Crystal; Symmetry; System; Functional; Remark; E_f [eV per atom]; experiment
Mo2S3Se; P-6m2; -; LDA; doubtful: it includes the strain energy of another functional's geometry; -1.1; -
CrMoN2; Pmm2; -; PBEsol; -; -0.6; -
TiMoS₄; #187; -; PBE; doubtful: it includes the strain energy of another functional's geometry; -1.0; -
SnSSe; #156; P3m1 site ordering, fraction of unlike pairs = 40%; r2SCAN; doubtful: it includes the strain energy of another functional's geometry; -0.4; -
Pt₂Cu₃Al₅; #123; -; LDA; doubtful: it includes the strain energy of another functional's geometry; -0.5; -
Cd3PbS4; Cmmm; -; PET-OMat-S (machine-learned potential); -; -0.5; -
Au2Se3; Fdd2; -; vdW-DF-C09; doubtful: it relaxed to a cell whose proportions differ from the given one's by over 8%; 0.1; -
AlTaO₄ (aluminum tantalate); #115; -; SevenNet-0 (machine-learned potential); -; -2.7; -
Hg₄Zn₄S₃Te₅; #156; -; PBE; doubtful: it includes the strain energy of another functional's geometry; -0.3; -
B20 AuBe; -; -; PBE; -; -0.1; -
In2Al3N2As3; R3m; -; optB86b-vdW; doubtful: it includes the strain energy of another functional's geometry; -0.2; -
lautite (CuAsS); Pnma; -; SevenNet-l3i5 (machine-learned potential); -; -0.2; formation enthalpy -64.11 kJ/mol (298 K, EMF with Cu+ solid electrolyte)
MnNiGaSn; #216; -; PET-OMat-S (machine-learned potential); -; 0.1; -
ordered AlP₀.₄As₀.₆; #8; -; PET-OMat-S (machine-learned potential); -; -0.5; -
ZrO2; Pnma; -; SevenNet-0 (machine-learned potential); -; -3.2; ZrO2 (phase not stated): formation enthalpy -1097 kJ/mol (298 K)
NaLiTaNbO₆; #146; -; PBE; -; -2.6; -
Pt3NiGe2Si2; Pm; -; PBEsol; -; -0.6; -
ordered Ti₀.₅Zr₀.₅Ge; #187; -; PBEsol; -; -0.5; -
MgTaHg₆; #187; -; PET-OMat-S (machine-learned potential); -; 0.2; -
Sr₄MnO₆; #167; -; PBE+U; -; -2.8; -
KPt₂S₃; #166; -; r2SCAN; doubtful: it includes the strain energy of another functional's geometry; -0.8; -
Ca₂ZrPbO₆; #123; -; PBEsol; -; -2.4; -
GaAlNSb; #160; -; revTPSS; doubtful: it includes the strain energy of another functional's geometry; -0.3; -
TaTi₂Si₆; #21; -; MACE-MPA-0 (machine-learned potential); -; -0.5; -
CdPTe₃; #12; -; PBEsol+D3(BJ); doubtful: it includes the strain energy of another functional's geometry; 0.0; -
ordered NaBa₁.₅Sr₁.₅; #160; -; SevenNet-0 (machine-learned potential); -; 0.0; -
Mn₄Co₄Si₃Sn; #6; -; PBE; -; -0.3; -
ordered PtSi₀.₂₅Ge₀.₇₅; #146; -; PET-OMat-S (machine-learned potential); -; -0.4; -
HfSnO₄; #115; -; MACE-MPA-0+D3(BJ) (machine-learned potential); -; -2.8; -
FeI3; P63/mcm; -; SevenNet-0 (machine-learned potential); doubtful: it includes the strain energy of another functional's geometry; -0.2; -
RuRhCo₂; #8; -; PBEsol; doubtful: it includes the strain energy of another functional's geometry; 0.1; -
PbSbS₂Br; #12; -; WC; -; -0.6; -